GGA-PBEsol run on monoclinic K6TaNbSe16 (space group No. 5) finished: calculated direct gap E_g,dir = 0.702 eV
HSE06 run on monoclinic silicon(IV) oxide (space group No. 15), -1.6% (010) biaxial strain finished: calculated direct gap E_g,dir = 7.442 eV [experiment: unstrained SiO2 (P42/mnm): optical gap 8.75 eV (single crystal, 290 K, optical absorption threshold)]